PBE run on orthorhombic perovskite BaTiO3 finished: maximum first-shell Ba–neighbour separation r_max = 3.043 Å
r²SCAN run on CsMnTlO3 [Cmcm] finished: net spin moment = 0.00 Bohr magnetons per atom
PBE0 run on CsInSeTe [Pmm2] finished: theoretical electronic band gap = 1.43 eV
MACE-MPA-0+D3(BJ) (machine-learned potential) run on SnSSe [I212121] finished: energy relative to the Cc phase = -2.26 meV atom⁻¹
TPSS run on BaPbHf2O6 [P4/mmm] (remark: doubtful: it includes the strain energy of another functional's geometry) finished: enthalpy of formation = -3.03 eV atom⁻¹
GW (G₀W₀@PBE) run on Sn3SiO8 [C2/m] finished: theoretical direct band gap = 2.982 eV
PBEsol run on MoReS2Te2, sheet finished: unit-cell parameter a = 3.241 Å, b lattice parameter = 5.729 Å, ⟨d_NN⟩ = 2.483 Å, z_max − z_min of the atomic positions = 3.609 Å, min. Mo–1NN distance = 2.393 Å, maximum first-shell Mo–neighbour separation r_max = 2.470 Å
GLLB-SC run on Na2Si2O5 [Ccc2], (001) in-plane biaxial strain of +1% finished: theoretical direct band gap = 8.787 eV
PBE run on KLaZr2O6 [Pmma] finished: maximum first-shell O–neighbour separation r_max = 2.391 Å
r²SCAN run on LaScO3 [P3m1] finished: elastic tensor component C44 = 63.12 GPa
r²SCAN run on In2Ga3AuAs6 [P3m1] finished: average DOS within approximately ±0.4 eV of the Fermi level = 0.240 states/eV per atom
GFN1-xTB (tight binding) run on W2MoS3Se3 [Cm], (001) in-plane biaxial strain of +1.5% finished: theoretical direct band gap = 1.542 eV
PET-OMAD-S (machine-learned potential) run on Ga2AlAs3 [P3m1] finished: V/N = 22.8 Å³ per atom
LDA run on TiMoCN [P3m1] finished: average DOS within approximately ±0.2 eV of the Fermi level = 0.491 states/eV per atom, Fermi velocity averaged over the Fermi surface = 3.160 10⁵ m/s
r²SCAN run on TaVO5 [Pm], under 6 GPa finished: CBM effective mass = 1.35 m_e
PBEsol run on In5P3As2 [Cm] (remark: doubtful: the gap is so narrow that the bands may be crossed or inverted) finished: theoretical direct band gap = 0.140 eV [lab value: In5P3As2 (alloy, F-43m): band gap 0.93 eV (film, 4 K, photoluminescence)]